Simulation summary

## AgAuTe4 (P2/c)
r²SCAN+rVV10 results
mean atomic volume: 28.4 Å³ per atom
measured: volume = 27.81 Å³/atom (diffraction)

## GdY$_{15}$O$_{24}$ (C2)
r2SCAN results
calculated electronic band gap E$_{g}$ in the nonpolar reference state: 4.03 eV